DFT results

Q: What does HSE give for a chlorine-on-oxygen substitution (ClO) in orthorhombic strontium indium oxide (space group Pnma) (4c lattice site at (0.48, 0.25, 0.28) in reduced coordinates) (remark: further charges may be stable)?
A: The (+/0) level relative to the valence band maximum is 3.46 eV and the (+/0) level's depth below the conduction band minimum is 0.02 eV.

Q: What does r2SCAN with HSE06 band edges give for a vanadium-on-iridium substitution in orthorhombic iridium sesquisulfide (space group Pbcn)?
A: The number of singly occupied orbitals in the +1 charge state is 1, the number of singly occupied orbitals in the 0 charge state is 2 and the number of singly occupied orbitals in the -1 charge state is 3.

Q: What does r²SCAN give for interstitial vanadium diffusion in orthorhombic hafnium dioxide (space group Pca21) (polar orthorhombic, 2+ charge state, unpaired electrons: 3) (remark: r2SCAN's barrier changed by +0.32 eV from the smaller supercell to the larger, so it may not be converged in the cell's size)?
A: The migration barrier Em in the [0 0 1] direction is 2.95 eV.

Q: What does HSE give for an aluminum-on-zinc substitution (AlZn) in tetragonal ZnCs3H5 (space group I4/mcm) (remark: further charges may be stable)?
A: The (+/0) level relative to the valence band maximum is 3.10 eV, the (+/0) level's depth below the conduction band minimum is 0.61 eV, the (0/−) level relative to the valence band maximum is 3.17 eV and the (0/−) level's depth below the conduction band minimum is 0.53 eV.

Task: estimate the HSE result for chalcopyrite copper indium ditelluride(110) (terminated by Te over CuIn, from the bulk band edges).
Answer: CBM depth below vacuum 4.12 eV

Task: estimate the r²SCAN result for cubic barium titanium oxide.
Answer: atomic volume 12.7 A^3/atom
Experiment gives it a volume of 12.87 Å³/atom (diffraction).

Task: estimate the r²SCAN result for orthorhombic potassium pentafluoroantimonate(001) (space group Cmcm) (terminated by 2 F over K2SbF, from the bulk band edges).
Answer: CBM depth below vacuum 1.47 eV

Q: What does r2SCAN with HSE06 band edges give for P vacancy in GaAlP2 (space group I-42d) (in the growth that favours it most) (remark: further charges may be stable)?
A: The E_form at the VBM (q = +3) is 1.26 eV, the E_form at the VBM (q = +2) is 1.54 eV, the E_form at the VBM (q = +1) is 1.81 eV, the E_form at the VBM (q = 0) is 3.26 eV, the E_form at the VBM (q = -1) is 4.71 eV and the E_form at the VBM (q = -2) is 7.08 eV.